| Crystal | Symmetry | System | Method | Remark | Result | lab value |
|---|---|---|---|---|---|---|
| Sr2SiS4 | P21/m | Te_S defect (site 2 of 3), 1 in every 16 substituted | DD-r²SCANH | - | computed widest gap near the Fermi level 4.357 eV; computed gap between filled and empty levels 4.357 eV | Sr2SiS4 (P21/m): optical gap 4.35 eV (roughly, the onset of absorption, at an unstated temperature, by diffuse reflectance, on a powder) |
| Mg5LaY2(100) | I4/mmm | 5.3 Å thin film | r2SCAN | - | mean distance to the nearest neighbour 3.184 Å; distance between the film's outermost nuclei 3.541 Å; shortest distance between two atoms 3.168 Å | - |
| Ti5V3C2N2(010) | Cm | 10.2 Å thin film | PBEsol | doubtful: differences from other cells or methods may come from unequal k-meshes, smearings or other settings | largest spin moment on one atom 0.598 μB | - |
| Nb2W2Se7Te | P1 | As_Se defect (site 3 of 7), 1 in every 14 substituted | rVV10 | - | substitution energy 1.40 eV | - |
| BeSiP2 | I-42d | Mg_Be defect, 1 in every 16 substituted | LDA | - | computed widest gap near the Fermi level 1.068 eV; computed gap between filled and empty levels 1.068 eV | - |
| Zr6MnSn2 | P-62m | - | PBEsol | - | volume 20.8 Å³ per atom | - |
| MnFe3Co | - | (010) film, about 8 Å thick (on the ordered crystal's own axes), with Pt for the outermost Mn | HSE06 | - | computed band gap 0.00 eV | - |
| CdSn2I6 | C2/m | - | r²SCAN+D3(BJ) | - | computed widest gap near the Fermi level 1.863 eV; computed gap between filled and empty levels 1.863 eV | - |
| elemental iron(111) | Fm-3m | 9.8 Å thin film | LDA | - | density of states within about 0.2 eV of the Fermi level 1.826 states/eV per atom | - |
| Fr2HgF2Cl2 | I4/mmm | - | PET-MAD-S 1.6 (machine-learned potential) | - | shear modulus (Hill average) 17.70 GPa; Young's modulus (Hill average) 44.44 GPa; elastic constant C11 41.09 GPa; elastic constant C12 27.04 GPa; elastic constant C13 17.28 GPa; elastic constant C33 69.79 GPa | - |
| Sc4RhCu2Ga | R-3m | - | HSE06 | doubtful: it includes the strain energy of another functional's geometry | formation energy -0.65 eV per atom | - |
| Hg4Ag2Pd3 | Fmm2 | - | MACE-MPA-0 (machine-learned potential) | - | volume 18.7 Å³ per atom | - |
| CdZn4S3Te2 | Imm2 | - | r2SCAN | - | lattice constant a 4.068 Å; lattice constant b 4.105 Å; lattice constant c 28.81 Å; density 5.006 g/cm³; mean distance to the nearest neighbour 2.445 Å; shortest distance between two atoms 2.379 Å | - |
| BaMg2AgGa | I4mm | neutral Ag-on-Ga antisite, 25-atom cell, from the pure elements | WC | doubtful: it includes the strain energy of another functional's geometry | formation energy 0.38 eV | - |
| Ca2CoSn8 | P4/mmm | neutral Sn-on-Ca antisite, 33-atom cell | AM05 | - | density of states within about 0.4 eV of the Fermi level 0.462 states/eV per atom | - |
| LaCoNiP2 | I-4m2 | - | HSE06 | - | net magnetic moment 0.39 μB per atom | - |
| Ga8Se3S5 | P1 | neutral V_Se defect (site 1 of 3), 32-atom cell, chemical potentials of the pure elements | rVV10 | - | formation energy 2.38 eV | - |
| La2PtN2 | I4/mmm | (001) surface, 12.6 Å film | HSE12+SOC | doubtful: it includes the strain energy of another functional's geometry | surface energy 1.44 J/m² | - |
| silver gallium ditelluride | I-42d | - | r2SCAN | - | lattice constant a 6.368 Å; lattice constant c 12.12 Å | a = 6.301, c = 11.96 Å (chalcopyrite, 298 K) |
| W2B | I4/mcm | - | PBEsol | - | density of states within about 0.4 eV of the Fermi level 0.546 states/eV per atom | - |
| HgZnTe2 | C222 | neutral Te_i defect, 24 atoms per supercell | HSE06 | doubtful: the cell may not be fully relaxed | computed gap between filled and empty levels 0.166 eV | - |
| In5P3Sb2 | C2 | neutral P_Sb defect, 40-atom cell, chemical potentials of the pure elements | r²SCAN+SOC | doubtful: it includes the strain energy of another functional's geometry | formation energy -0.18 eV | - |
| Ca5InSi2 | Fmmm | neutral V_Ca defect (7-fold site), 32 atoms per supercell | HSE06 | doubtful: the average over energy may be far from the value at the Fermi level itself, and can even change the other way | density of states within about 0.4 eV of the Fermi level 0.509 states/eV per atom | - |
| Y2RuNi3P4 | P-4m2 | neutral V_P defect (site 1 of 3), 30 atoms per supercell | HSE12s | - | density of states within about 0.4 eV of the Fermi level 0.352 states/eV per atom | - |